With PBEsol, we obtain for ZnHgTe2 (P-4m2) (-1.5% uniaxial strain parallel to [110]) (remark: without LO-TO splitting) a highest optical phonon frequency at Γ of 176 cm⁻¹.
Calculations on Ag3Co (Cmmm) with SevenNet-0 (machine-learned potential) (remark: without LO-TO splitting) yield a highest optical phonon frequency at Γ of 212 cm⁻¹.
Calculations on Sr3CaSe4 (Cmmm) (-1.6% biaxial strain in the (001) plane) with PET-OMAD-S+D3(BJ) (machine-learned potential) (remark: without LO-TO splitting) yield a highest optical phonon frequency at Γ of 208 cm⁻¹.
Calculations on Ni9PtPdMn (P4mm) with MACE-MPA-0 (machine-learned potential) (remark: without LO-TO splitting) yield a highest optical phonon frequency at Γ of 240 cm⁻¹.
With PBE, we obtain for ScYN2 (P4/mmm) (remark: without LO-TO splitting) a highest optical phonon frequency at Γ of 514 cm⁻¹.
Calculations on HfSSe (P-3m1) with r2SCAN+rVV10 (remark: without LO-TO splitting) yield a highest optical phonon frequency at Γ of 322 cm⁻¹.
Calculations on Al2PSb (P3m1) (-0.5% uniaxial strain parallel to [11-20]) with PBEsol (remark: without LO-TO splitting) yield a highest optical phonon frequency at Γ of 412 cm⁻¹.
With PET-OMAD-S (machine-learned potential), we obtain for MoZrO4F2 (Pmmm) (remark: without LO-TO splitting) a highest optical phonon frequency at Γ of 897 cm⁻¹.
With PBEsol, we obtain for rutile germanium oxide (P42/mnm) (initial symmetry Pnnm) (remark: without LO-TO splitting) a highest optical phonon frequency at Γ of 817 cm⁻¹. In the lab, it shows a highest zone-centre phonon of 870 cm⁻¹ (rutile, single crystal, nonpolarized backscattering Raman).
With revPBE, we obtain for t-tellurium (+1.6% uniaxial strain parallel to [1-100]) (remark: doubtful: the differences between the cells may be largely numerical noise or rounding; without LO-TO splitting) a highest optical phonon frequency at Γ of 138 cm⁻¹. In experiments on unstrained Te (crystalline tellurium, P3121), the highest zone-centre phonon is 142 cm⁻¹ (Raman scattering).
Calculations on TeSeO6 (Pmma) with PET-OMat-S (machine-learned potential) (remark: without LO-TO splitting) yield a highest optical phonon frequency at Γ of 813 cm⁻¹.
With PBE, we obtain for rutile hafnium dioxide (P42/mnm) ((001) plane strained biaxially by +3%, remaining dimensions unchanged) (remark: without LO-TO splitting) a highest optical phonon frequency at Γ of 702 cm⁻¹. Experiment gives unstrained HfO2 (monoclinic, P21/c) a highest zone-centre phonon of 774 cm⁻¹ (highest Raman-active mode, Raman spectroscopy).